vdW-DF2 run on Ba₃Dy₂P₄S₁₆ (space group Pbcn) finished: V/N = 27.0 A^3/atom [expt.: volume = 24.72 Å³/atom (293 K, diffraction)]
revPBE run on orthorhombic Ag2SO4 (space group Fddd) finished: V/N = 17.4 A^3/atom [expt.: volume = 13.40 Å³/atom (diffraction)]
MACE-MPA-0 (a learned potential that was trained on PBE), at its own relaxed structure and not DFT's run on B33 ZrNi finished: V/N = 16.8 A^3/atom [expt.: volume = 16.65 Å³/atom (diffraction)]
PBEsol, at 300 K with vibrations, on the crystal relaxed again in that run on WB₄ (space group P6₃/mmc) finished: V/N = 8.3 A^3/atom
BEEF-vdW run on α-SnS (space group Pnma) finished: V/N = 27.1 A^3/atom [expt.: volume = 24.54 Å³/atom (diffraction)]
vdW-DF-cx run on LBO (LiB₃O₅) finished: V/N = 9.0 A^3/atom [expt.: volume = 9.06 Å³/atom (298 K, diffraction)]
r2SCAN+rVV10 run on BaTm₂ZnO₅ (space group Pnma) finished: V/N = 13.1 A^3/atom [expt.: volume = 13.57 Å³/atom (diffraction)]
DFT (PBEsol) run on chalcopyrite ZnSnAs₂ finished: V/N = 25.0 A^3/atom [expt.: volume = 25.04 Å³/atom (diffraction)]
DFT-LDA run on CdI2-type MgI₂ finished: V/N = 32.1 A^3/atom [expt.: volume = 34.18 Å³/atom (150 K, diffraction)]
B3LYP run on α-CsCl (space group Pm-3m) finished: V/N = 38.6 A^3/atom [expt.: volume = 35.04 Å³/atom (diffraction)]
DFT (r2SCAN) run on RbCuZrSe₃ (space group Cmcm) finished: V/N = 25.6 A^3/atom
hybrid DFT (HSE06) run on iridarsenite (IrAs₂) finished: V/N = 17.4 A^3/atom [expt.: volume = 17.34 Å³/atom (diffraction)]